Calculated properties

| Compound | Symmetry | System | experimental value | Theory | Mean atomic volume [Å3/atom] |
|---|---|---|---|---|---|
| Cd4Zn2Se2Te3S | P1 | - | - | MACE-MPA-0 (machine-learned potential) | 30.1 |
| S2Zr | R-3m | +0.5% equibiaxial strain in (0001) | - | r2SCAN+D3(BJ) | 23.1 |
| stannite BeCu2Se4Sn | - | - | - | r2SCAN+SOC | 21.5 |
| dhcp Pd | P63/mmc | +1.6% uniaxial strain along [11-20] | unstrained Pd (Fm-3m): volume 14.71 Å³/atom (diffraction) | MEAM (force field) | 14.8 |
| AuBa2ClO2 | R-3m | - | - | DFT-PBEsol | 25.2 |
| AlBa2O6Ta | Fm-3m | - | - | DFT (r2SCAN) | 12.7 |
| wurtzite MgSe | P6_3mc | +0.75% equibiaxial strain in (11-20) | - | r2SCAN+rVV10 | 26.2 |
| AlF4Ga3Se4 | P3m1 | - | - | HSE06+D3(BJ) | 21.1 |
| MgPbSnTe3 | Imm2 | - | - | MACE-MPA-0 (machine-learned potential) | 31.8 |
| O2SeY2 | P-3m1 | -1% uniaxial strain parallel to [11-20] | - | DFT (r2SCAN) | 17.2 |
| D022 Al3Ta | - | - | volume 15.75 Å³/atom (293 K, diffraction) | DFT (LDA) | 15.2 |
| BeMgSn2Sb4 | I-42m | - | - | PBE0 | 30.9 |
| LuPPt | P-6m2 | - | - | DFT (LDA) | 17.4 |
| C40 CrSi2 | P6_222 | - | volume 12.02 Å³/atom (diffraction) | DFT-PBEsol | 11.6 |
| AlMg2Sn | I4/mmm | - | - | HISS+SOC | 21.0 |
| BaC2N2S2 | C2/c | - | volume 21.29 Å³/atom (diffraction) | PET-OMAD-S (machine-learned potential) | 21.3 |
| Be2NaP2Rb | P4mm | - | - | r2SCAN+D4 | 19.6 |
| ClMgO6Tl | P312 | - | - | DFT (r2SCAN) | 10.9 |
| SnSiO4 | Cmmm | - | - | WC | 10.2 |
| BaCu4As2 | Cmmm | +2.4% biaxial strain in the (100) plane | unstrained BaCu4As2 (R-3m): volume 18.09 Å³/atom (diffraction) | DFT (r2SCAN) | 19.1 |
| Y6Al2C | Fm-3m | - | - | PET-OMAD-S (machine-learned potential) | 24.6 |
| AgPd6Pt | Fm-3m | - | - | DFT-PBEsol | 14.8 |
| ordered Cs0.5Li0.5I | P4/nmm | +3% uniaxial strain parallel to [001] | - | GAM | 46.3 |
| ordered Sr0.5Ca0.5S | R-3m | - | - | DFT-PBEsol | 24.4 |
| NiPt2Zn | Cmmm | - | - | DFT (r2SCAN) | 13.5 |
| NiPd5V2 | I4/mmm | - | - | SevenNet-l3i5 (machine-learned potential) | 14.3 |
| Lu2PdZnO6 | R-3 | - | - | DFT (r2SCAN) | 11.7 |
| MoN3Y | Ama2 | - | - | r2SCAN+rVV10 | 14.5 |
| bulk Janus 3R-MoSSe | - | at 6 gigapascals | - | r2SCAN+D3(BJ) | 17.4 |
| N5Nb2Ta | Cmc2_1 | - | - | DFT-PBEsol | 12.7 |
| Au3In8Ni | Pm-3m | - | - | OFR2 | 22.1 |
| I6K2ScTl | R3 | - | - | DFT-PBEsol | 43.0 |